| compound | space group | system | experiment | theory | result |
|---|---|---|---|---|---|
| Lu3SnSe2 | Immm | spin-orbit: if heavy | - | the Boltzmann equation for a metal (on r2SCAN's electron-phonon coupling, with PBEsol's spin-orbit correction) | phonon-limited electrical resistivity at 300 K 25.02 uOhm cm; r2SCAN electron-phonon resistivity at 300 K in the lowest-resistivity direction, including any SOC correction 22.86 uOhm cm; maximum-to-minimum directional resistivity ratio from r2SCAN with any spin-orbit coupling correction 1.16; electron λ_mfp (300 K, r2SCAN, any SOC correction applied) 9.4 nm; electron Drude lifetime τ_D at T = 300 K from r2SCAN, with spin–orbit correction if any 12.1 fs; line resistivity at 8 nm linewidth and 300 K (square cross-section, r2SCAN with any spin-orbit coupling correction) 37.3 uOhm cm |
| ZnPtS₂ | No. 131 | carriers: both | - | a thermal average over PBEsol's bands (fitted to HSE06's) | n-type conductivity effective mass from HSE06 bands 0.365 m_0 |
| HfTiO4 | P2/c | - | HfTiO4 (orthorhombic alpha-PbO2 type, disordered, Pbcn): formation enthalpy = -2034 kJ/mol (powder, 298 K, oxide-melt solution calorimetry with tabulated oxide enthalpies) | r²SCAN | formation energy per atom -3.55 eV per atom |
| ZrS₂ | No. 164 | - | highest zone-centre phonon = 334 cm⁻¹ (1T trigonal, 300 K, micro-Raman spectroscopy) | HSE06+D3 | highest Γ-point phonon frequency without LO–TO splitting (HSE06) 346 1/cm; dS/dΩ of the strongest Raman line with ω > 50 cm⁻¹ (HSE06) 3432.0 10⁻⁹ per cm and steradian; fraction of the total integrated Raman intensity in the strongest peak (HSE06) 83 %; sum of HSE06 scattering efficiencies of all Raman peaks above 50 cm⁻¹ excluding longitudinal optical phonons 4139.5 10⁻⁹ per cm and steradian; HSE06 Raman shift of the most intense line 339 1/cm |
| NiPtO₃ | No. 148 | (0001) face | - | r2SCAN+U | E_vac − E_VBM 5.55 eV |
| Y₂HfO₅ | No. 15 | - | - | r²SCAN | magnetic moment 0.00 μB per atom |
| LiBiSe₂ | No. 166 | - | - | HSE | calculated bandgap energy 1.57 eV |
| RhBi₃ | No. 62 | (001) face | - | r2SCAN+rVV10 | E_surf 0.39 J/m² |
| TiTa₅B₁₂ | No. 191 | - | - | r²SCAN | G-modulus 223 GPa; Young's modulus E 540 GPa |
| PtSe | No. 84 | - | - | HSE | calculated minimum direct energy gap 1.17 eV |
| InNbO₃ | No. 227 | - | - | Meep, on r2SCAN | wire-grid polarisation extinction ratio for 248 nm light 28.7 dB; wire-grid transmittance T at λ = 248 nm 45 % |
| Bi₃NbO₇ | No. 20 | - | - | HSE | ε_inf 5.84; lowest Γ-point optical vibrational wavenumber -165 1/cm; ω_max(Γ) with LO–TO splitting 851 1/cm |